Crystal  Symmetry  Case  measured  Functional  Remark  Result
HfZr2S4Se2  Cm  -  -  r²SCAN+D3(BJ)  -  atomic volume 24 Å³/atom
Ag<sub>2</sub>Hf<sub>2</sub>NbO<sub>10</sub>P  C2, no. 5  -  -  BLYP  doubtful  direction-averaged hole mass m<sub>h</sub> (harmonic mean) 4.535 m0
MoNi<sub>2</sub>  Fd-3m, no. 227  -  -  PET-OMat-S (machine-learned potential)  without LO-TO splitting  highest Γ-point phonon frequency 426 1/cm
CaFePtSi<sub>2</sub>  I-4m2, no. 119  -  -  PET-OMat-S (machine-learned potential)  without LO-TO splitting  highest Γ-point phonon frequency 408 1/cm
Ag<sub>3</sub>Al<sub>2</sub>Au<sub>3</sub>GaY<sub>3</sub>  Imm2, no. 44  under uniaxial strain of +1.2% in the [001] direction  -  hybrid DFT (HSE06)  -  atomic volume 20 Å³/atom
Pt<sub>4</sub>Si<sub>3</sub>SnTi<sub>4</sub>  I-42m, no. 121  -  -  DFT (r2SCAN)  without LO-TO splitting  highest Γ-point phonon frequency 360 1/cm
Ba4MgS5  R-3m  -  -  DFT (LDA)  -  direction-averaged hole mass m<sub>h</sub> (harmonic mean) 0.605 m0
AuCuSi<sub>2</sub>Sr  I-4m2, no. 119  under uniaxial strain of +0.8% in the [001] direction  -  PET-OMAD-S (machine-learned potential)  -  atomic volume 18 Å³/atom
Hf4CN  Cmmm  -  -  HISS+SOC  -  density of states within about 0.2 eV of the Fermi energy 0.316 states/eV per atom
KSbTe<sub>2</sub>  C2/c, no. 15  -  -  DFT (r2SCAN)  -  atomic volume 41 Å³/atom
CPbSiSn  P3m1, no. 156  -  -  SCAN+rVV10  -  ΔH<sub>f</sub> 0.7 eV per atom
BiCd<sub>3</sub>I<sub>3</sub>  Pm, no. 6  -  -  DFT-PBEsol  -  density 5.249 g cm⁻³; average nearest-neighbor distance 2.828 Å; lattice constant a 7.691 Å; b 4.801 Å; unit cell dimension c 7.956 Å; lattice angle β of the conventional cell 93.29 °
Rb2SCl6  Fm-3m  on the lattice of Rb2SeCl6  -  DFT-PBEsol  without LO-TO splitting  highest Γ-point phonon frequency 352 1/cm
Ag<sub>2</sub>AuCoO<sub>4</sub>  Pm, no. 6  -  -  mBEEF  doubtful: it includes the strain energy of another functional's geometry  ΔH<sub>f</sub> -0.4 eV per atom
La2InGaO6  R-3  -  -  MACE-MPA-0 (machine-learned potential)  -  atomic volume 13 Å³/atom
B<sub>4</sub>MoNbW<sub>2</sub>  Amm2, no. 38  -  -  MS-PBEl  -  density of states within about 0.2 eV of the Fermi energy 0.347 states/eV per atom
GaIrScTi  P4mm, no. 99  -  -  OFR2  -  ΔH<sub>f</sub> -0.7 eV per atom
NiSn  P63/mmc  -  volume = 18.18 Å³/atom (diffraction)  SCAN  -  atomic volume 17 Å³/atom
MgPd<sub>2</sub>Sc<sub>3</sub>  P4/mmm, no. 123  -  -  PET-MAD-S 1.6 (machine-learned potential)  -  ΔH<sub>f</sub> -0.6 eV per atom
AgSi<sub>3</sub>Sr  I4mm, no. 107  -  -  DFT (r2SCAN)  -  lowest Γ-point phonon frequency excluding acoustic modes (imaginary reported as negative) 104.0 1/cm
CoIrSb<sub>2</sub>Te<sub>2</sub>  P2<sub>1</sub>, no. 4  -  -  hybrid DFT (HSE06)  -  mean interatomic distance between iridium and its 6 nearest neighbouring atoms 2.648 Å; mean interatomic distance between cobalt and its 6 nearest neighbouring atoms 2.584 Å
Mg<sub>2</sub>S<sub>4</sub>Si  Fd-3m, no. 227  -  -  OFR2  -  atomic volume 18 Å³/atom
Li<sub>2</sub>Ni<sub>3</sub>Si  R-3m, no. 166  -  -  PET-OMat-S (machine-learned potential)  -  ΔH<sub>f</sub> -0.3 eV per atom
ordered In<sub>0.5</sub>Ga<sub>0.5</sub>Ni  P4/mmm, no. 123  -  -  DFT (r2SCAN)  -  phonon-limited in-plane resistivity ρ<sub>ab</sub> at 300 K 9.713 micro-ohm cm; c-axis resistivity due to electron-phonon scattering at 300 K 11.49 micro-ohm cm; electron-phonon coupling strength λ 0.399; electron MFP at 300 K 10.51 nm